Calculated properties

* LuCuNBr [P3m1, no. 156], fixed LuCuNI cell: HSE06+D3(BJ) calculated energy band gap 3.0 eV
* Hf3SiO8 [Immm, no. 71], atomic ordering with Immm symmetry: mBJ calculated energy band gap 4.6 eV
* Ta3VC4 [P21/m, no. 11]: DFT-PBEsol calculated energy band gap 0.0 eV
* BaSrHf2O6 [R3m, no. 160]: DFT-PBE calculated energy band gap 3.7 eV
* ordered Sn0.5Ge0.25Si0.25 [R3m, no. 160], +3.6% biaxial (0001) strain at constant perpendicular cell length: PBE0 calculated energy band gap 0.7 eV
* Sc3GaN4 [C2/m]: PBE0 calculated energy band gap 2.3 eV
* Ti2V2Si3Pd [Pm, no. 6]: DFT-PBEsol calculated energy band gap 0.0 eV
* tetragonal hafnia, +3% uniaxial deformation along [001]: GW (G₀W₀@PBE) calculated energy band gap 6.4 eV; vs experimental value: unstrained HfO2 (phase not stated): band gap 5.5 eV
* HfSnS4 [P-3m1]: GW (G₀W₀@LDA) calculated energy band gap 1.9 eV
* ordered MoSe1.5Te0.5 [P-3m1, no. 164]: PBE+D3(BJ) calculated energy band gap 0.3 eV; vs experimental value: MoSe1.5Te0.5 (alloy, P63/mmc): optical gap 1.42 eV (1 layer, photoluminescence peak)
* TaSiC2 [P63mc], +0.75% biaxial strain in the (0001) plane: DFT-PBEsol calculated energy band gap 0.0 eV
* NaCoO2 [Pmmn], -1% uniaxial strain along [001]: DFT-PBE calculated energy band gap 0.0 eV
* Sr3W2O9 [R-3c, no. 167]: DFT-r2SCAN calculated energy band gap 3.7 eV
* Co3Ag [P-6m2], on the lattice of Co3Pd: DFT-r2SCAN calculated energy band gap 0.0 eV
* Pb3In2O5F2 [I4/mmm, no. 139]: DFT-r2SCAN calculated energy band gap 2.3 eV
* LiCu7O4 [C2/m]: DFT-HSE06 calculated energy band gap 2.4 eV